According to MACE-MPA-0 (machine-learned potential), Hg6SSe4Te (P3m1) (on the lattice of Cd6SSe4Te) has a B$_{0}$ of 43 GPa. At the PET-OMat-S (machine-learned potential) level, Ti6GaSn (P-6m2) shows a B$_{0}$ of 114 GPa. At the PET-OMat-S (machine-learned potential) level, FeCoPdCu (Pmmm) shows a B$_{0}$ of 161 GPa. At the SevenNet-0 (machine-learned potential) level, InFeO$_{3}$ (R$\bar{3}$c) shows a B$_{0}$ of 133 GPa. According to PET-OMAD-S (machine-learned potential), ScNbB$_{4}$ (P6/mmm) has a B$_{0}$ of 215 GPa. At the MACE-MPA-0 (machine-learned potential) level, IrRhAl$_{2}$ (P4/mmm) shows a B$_{0}$ of 231 GPa. In experiments on NbSi2 (P6222), the bulk modulus is 191.5 GPa (single crystal, resonant ultrasound spectroscopy). According to MACE-MPA-0 (machine-learned potential), C11b niobium disilicide (I4/mmm) has a B$_{0}$ of 167 GPa. At the GGA-PBE level, PtAu (R$\bar{3}$m) shows a B$_{0}$ of 189 GPa. At the r²SCAN level, GaAl3As3Sb (R3m) shows a B$_{0}$ of 68 GPa. According to EAM (force field), Ni$_{2}$AuAg (P2/m) has a B$_{0}$ of 141 GPa. At the GGA-PBEsol level, ordered Si$_{0.5}$Sn$_{0.5}$ (Imm2) shows a B$_{0}$ of 60 GPa. At the GFN1-xTB (tight binding) level, Ga$_{5}$Al$_{3}$P$_{4}$As$_{4}$ (Cm) shows a B$_{0}$ of 58 GPa. According to PET-OMat-S (machine-learned potential), ReRu (P3m1) has a B$_{0}$ of 307 GPa. At the MACE-MPA-0 (machine-learned potential) level, TaTi$_{3}$Si$_{2}$Ge$_{2}$ (Pmmm) shows a B$_{0}$ of 140 GPa. At the PET-OMat-S (machine-learned potential) level, Al$_{3}$Sb$_{2}$Bi (I$\bar{4}$m2) shows a B$_{0}$ of 45 GPa. At the GGA-PBEsol level, LaIn$_{3}$ (Pm$\bar{3}$m) shows a B$_{0}$ of 57 GPa. At the MACE-MPA-0 (machine-learned potential) level, ordered Sn$_{0.4}$Ge$_{0.6}$S (C2/m) shows a B$_{0}$ of 54 GPa. According to WC, ordered CsI$_{0.5}$Br$_{0.5}$ (Fm$\bar{3}$m) has a B$_{0}$ of 15 GPa. In experiments on Cu (Fm-3m), the bulk modulus is 140 GPa (fcc). At the GGA-PBE level, Cu (Fm-3m) shows a B$_{0}$ of 134 GPa. At the PET-OMat-S (machine-learned potential) level, VMoB$_{4}$ (P$\bar{6}$m2) shows a B$_{0}$ of 279 GPa. According to SevenNet-l3i5 (machine-learned potential), RhNi$_{2}$Al$_{3}$ (P$\bar{3}$m1) has a B$_{0}$ of 165 GPa. According to PET-OMat-S (machine-learned potential), CoPtSi$_{2}$ (Pmm2) has a B$_{0}$ of 191 GPa. At the MACE-MPA-0 (machine-learned potential) level, Mn2Zn2N (Cmmm) (remark: not the ground state) shows a B$_{0}$ of 88 GPa. According to GGA-PBE, Ca2FeH6 (Fm-3m) (on the lattice of Ca2OsH6) has a B$_{0}$ of 41 GPa. Measurements on Rh (Fm-3m) find a bulk modulus of 270.4 GPa (measurement temperature between 1 and 300 K). At the GGA-PBEsol level, fcc elemental rhodium shows a B$_{0}$ of 296 GPa. According to PET-OMat-S (machine-learned potential), HfZr$_{2}$SiO$_{8}$ (I$\bar{4}$2m) has a B$_{0}$ of 213 GPa. At the EAM (force field) level, Fe2Co3Ni3 (Pmmm) shows a B$_{0}$ of 161 GPa. In experiments on Pb (Fm-3m), the bulk modulus is 44 GPa (approximate value). According to GGA-PBEsol, face-centered cubic elemental lead has a B$_{0}$ of 48 GPa. At the GGA-PBEsol level, ordered ZnS$_{0.5}$Se$_{0.5}$ (P$\bar{4}$m2) shows a B$_{0}$ of 72 GPa. According to r²SCAN, CsCl-type NiGa has a B$_{0}$ of 175 GPa. According to GGA-PBE, NaLiTa$_{2}$O$_{4}$ (P$\bar{3}$m1) has a B$_{0}$ of 158 GPa. According to PET-OMat-S (machine-learned potential), SnSi$_{11}$ (R3) (lattice fixed to that of GeSi$_{11}$) has a B$_{0}$ of 94 GPa.